{"compound": "InAlSb2", "space_group": "#115", "method": "r2SCAN+rVV10", "average volume per atom [Å³/atom]": 32}
{"compound": "InTe-I", "lab value": "InTe (Fm-3m): volume 29.22 Å³/atom (diffraction)", "method": "r2SCAN", "average volume per atom [Å³/atom]": 33}
{"compound": "Mn2Os3Si", "space_group": "#189", "method": "r2SCAN", "average volume per atom [Å³/atom]": 14}
{"compound": "Co2TeO6", "space_group": "#150", "method": "r2SCAN+U", "average volume per atom [Å³/atom]": 10}